{"formula": "FePd4", "sg": "R-3m", "case": "Cr substituting for Fe, 25% Cr", "xc": "DFT-PBE", "lattice constant a [Å]": 2.773, "cell length c [Å]": 33.44, "average of the 12 shortest interatomic distances from the doping site [Å]": 2.696}
{"formula": "orthorhombic Si8TaTi2Zr", "sg": "Pmm2", "xc": "DFT-PBEsol", "incompressibility [GPa]": 147}
{"formula": "MnS2", "sg": "Fd-3m", "case": "Cr substituting for Mn, 25% Cr", "xc": "DFT-PBE", "remark": "doubtful: the average over energy may be far from the value at the Fermi level itself, and can even change the other way", "spin polarisation in the vicinity of the Fermi level [%]": 30.20}
{"formula": "ilmenite-type magnesium metagermanate", "case": "(0001) slab, d_slab = 13.9 Å", "xc": "HSE06@PBE", "computed band-gap energy [eV]": 5.33, "expt.": "bulk MgGeO3 (Pbca): optical gap 5.68 eV (polycrystal, 295 K, diffuse reflectance)"}
{"formula": "trigonal C5GeSi6", "sg": "P31m", "case": "substitutional N impurity at the C site (N(C)) (site 1 of 2), 1/15 substitution", "xc": "DFT-PBE", "lattice constant a [Å]": 5.606, "cell length c [Å]": 5.282, "average of the 4 shortest interatomic distances from the doping site [Å]": 1.921, "change in average atomic volume [%]": -0.374}
{"formula": "tetragonal ordered Hf0.5Zr0.5O2", "sg": "I4_1/a", "case": "neutral Li interstitial defect (Li(i)), supercell size: 24 atoms", "xc": "DFT-PBEsol", "net spin magnetization integrated over the cell [μ_B]": 1, "largest on-site spin moment [μ_B]": 0.156}
{"formula": "HfCoNiSi2", "sg": "I-4m2", "case": "(100) surface, 7.4 Å film", "xc": "DFT-PBEsol", "work function φ [eV]": 4.50}
{"formula": "beta-molybdenum diboride", "case": "neutral Mo monovacancy (V(Mo)), 24-atom supercell, Mo-rich conditions", "xc": "DFT-PBEsol", "formation energy E_f [eV]": 3.75}
{"formula": "triclinic ordered Al0.5In1.5PO5", "sg": "P1", "xc": "revPBE+D3(BJ)", "remark": "doubtful: it includes the strain energy of another functional's geometry", "E_mix (ref. In2PO5 and Al2PO5, both P-1) [meV per atom]": 27.85}
{"formula": "cubic In4N3P", "sg": "P-43m", "case": "neutral In monovacancy (V(In)), supercell size: 32 atoms", "xc": "r2SCAN+D3(BJ)", "net spin magnetization integrated over the cell [μ_B]": 2.943, "largest on-site spin moment [μ_B]": 0.590}
{"formula": "spinel CdCr2Se4", "sg": "Fd-3m", "xc": "DFT-PBEsol", "heat of formation [eV atom⁻¹]": -0.51}
{"formula": "zinc-blende Si0.5Sn0.5", "case": "(110) slab, 10.6 Å thick hydrogen-passivated film", "xc": "DFT-PBE", "computed lowest direct bandgap [eV]": 1.101}
{"formula": "orthorhombic GeO8PbSiSn", "sg": "Pmmm", "xc": "DFT-PBE", "remark": "doubtful: it includes the strain energy of another functional's geometry", "E_mix (ref. Sn2GeSiO8 and Pb2GeSiO8, both Pmmm) [meV per atom]": -8.646}
{"formula": "AuBe5-type Cu5Lu", "case": "substitutional Pt impurity at the Cu site (Pt(Cu)) (6-fold site), 1/20 substitution", "xc": "DFT-PBEsol", "remark": "doubtful: it includes the strain energy of another functional's geometry", "ΔE_sub [eV]": -1.04}
{"formula": "NaBiS2", "sg": "R-3m", "case": "(11-20) surface, 4.0 Å film", "xc": "PBE+D3(BJ)", "electron affinity (EA) [eV]": 2.50}
{"formula": "orthorhombic SnZn3", "sg": "Pmmn", "case": "substitutional Ga impurity at the Zn site (Ga(Zn)) (next to 3 Sn and 7 Zn), 4.17% Ga substitution", "xc": "DFT-r2SCAN", "remark": "doubtful: the cells may differ in a second way, such as a distortion that only some of them made, so their differences needn't come from the stated change", "average DOS within approximately ±0.4 eV of the Fermi level [states/eV per atom]": 0.320}
{"formula": "trigonal Al2BIn3P3Sb3", "sg": "P31m", "xc": "DFT-PBEsol", "crystallographic density Dx [g/cm^3]": 4.777, "average distance from each atom to its closest neighbor [Å]": 2.327, "lattice constant a [Å]": 7.163, "cell length c [Å]": 6.785, "mean bond length at the Al site for 4-fold coordination [Å]": 2.597, "mean bond length at the B site for 4-fold coordination [Å]": 2.212}
{"formula": "hexagonal ordered InGa0.5Al0.5O3", "sg": "P-6m2", "case": "neutral native O interstitial (O(i)), relative to the pure elements, supercell of 30 atoms", "xc": "MACE-MPA-0 (machine-learned potential)", "formation energy E_f [eV]": 1.57}
{"formula": "tetragonal yttrium oxychloride", "sg": "P4/nmm", "case": "(100) slab, d_slab = 3.9 Å", "xc": "DFT-PBE", "specific surface energy [J m⁻²]": 0.29}
{"formula": "BiTe", "sg": "P-3m1", "case": "neutral Te-on-Bi antisite (site 3 of 3), 36-atom cell, Bi-rich", "xc": "MACE-MPA-0+D3(BJ) (machine-learned potential)", "formation energy E_f [eV]": 0.14}
{"formula": "monoclinic Cs2PSTi", "sg": "P2/m", "case": "substitutional Se impurity at the P site (Se(P)), 1/5 substitution", "xc": "DFT-PBEsol", "remark": "doubtful: it includes the strain energy of another functional's geometry", "ΔE_sub [eV]": -0.72}
{"formula": "orthorhombic CoFe", "sg": "Imma", "case": "(001) slab, d_slab = 4.0 Å", "xc": "DFT-PBE", "remark": "doubtful: it includes the strain energy of another functional's geometry", "specific surface energy [J m⁻²]": 2.44}
{"formula": "monoclinic BiK2SbTe4", "sg": "C2/m", "case": "(010) slab, d_slab = 11.2 Å", "xc": "DFT-PBEsol", "average distance from each atom to its closest neighbor [Å]": 3.103, "slab thickness between the outermost nuclei [Å]": 9.413, "minimum nearest-neighbour distance [Å]": 2.857}
{"formula": "ferroelectric LiTaO3", "sg": "R3c", "case": "(11-20) surface, 5.2 Å film", "xc": "DFT-PBEsol", "computed band-gap energy [eV]": 3.92, "expt.": "bulk LiTaO3 (R3c): band gap 4.53 eV (powder, diffuse reflectance)"}